BaCr2O4 (space group Pmmn); HSE06; volume 13 Å^3/atom [lab value: volume 13.37 Å³/atom (diffraction)]
Ba2Sc2O5 (space group Pbam); r2SCANh; volume 16 Å^3/atom
orthorhombic Co2Si; revTPSS; volume 10 Å^3/atom [lab value: volume 10.89 Å³/atom (diffraction)]
Y2PtSn (space group P2_1/m); r2SCAN+rVV10; volume 25 Å^3/atom
FeNiSb4 (space group P2_1), no spin; r2SCAN; volume 20 Å^3/atom
defect chalcopyrite CdGa2S4 (space group I-4); r2SCAN+rVV10; volume 22 Å^3/atom [lab value: volume 22.37 Å³/atom (diffraction)]
Zr2ZnC (space group P6_3/mmc); r2SCAN; volume 17 Å^3/atom
Cd3Al2Si3O12 garnet; PBE0; volume 10 Å^3/atom [lab value: volume 10.16 Å³/atom (diffraction)]
LiZnSb (space group F-43m); r2SCAN; volume 21 Å^3/atom
YMn2B6 (space group Immm); r2SCAN; volume 9 Å^3/atom
Li2SrSiSe4 (space group I-42m); r2SCAN; volume 24 Å^3/atom
GeS2 (space group Ibam); rev-vdW-DF2; volume 26 Å^3/atom [lab value: GeS2 (I-42d): volume 22.88 Å³/atom (diffraction)]
cubic Laves phase LuCo2 (space group Fd-3m); r2SCAN; volume 15 Å^3/atom [lab value: volume 15.06 Å³/atom (diffraction)]
Fe2P3O10 (space group P2_1/m); r2SCAN+U; volume 12 Å^3/atom
MnRu3Si8 (space group C2/m); r2SCAN; volume 14 Å^3/atom
SrV3O8 (space group C2/m); r2SCAN+U; volume 14 Å^3/atom